How well do first-principles methods describe hocartite (Ag2FeSnS4)?

Lattice constant a. In the lab it is 5.74 Å (hocartite, stannite type). Calculations give 5.506 Å with PBEsol.

Formation energy. Experiment gives -345.3 kJ/mol, or -0.4473 eV/atom (formation enthalpy, powder, 298 K, solid-state EMF at 450-514 K), -322.1 kJ/mol, or -0.4173 eV/atom (formation enthalpy, 298 K, solid-state EMF) and -330.2 kJ/mol, or -0.4278 eV/atom (formation enthalpy, 298 K, solid-state EMF). Calculations give -0.47 eV/atom with HSE06, -0.382 eV/atom with r2SCAN and -0.261 eV/atom with PBE.

Density. In the lab it is 4.77 g/cm³ (hocartite, calculated for ideal formula, X-ray cell). Calculations give 4.904 g/cm³ with PBEsol, 4.65 g/cm³ with PBE, 4.71 g/cm³ with r2SCAN and 4.6 g/cm³ with HSE06.

Volume. Experiment gives 22.57 Å³/atom (diffraction). Calculations give 23.12 Å³/atom with SevenNet-0 (machine-learned potential), 22.86 Å³/atom with r2SCAN, 23.37 Å³/atom with HSE06, 21.95 Å³/atom with PBEsol and 23.16 Å³/atom with PBE.

Lattice constant c. Measurements give 10.96 Å (hocartite, stannite type). Calculations give 11.58 Å with PBEsol.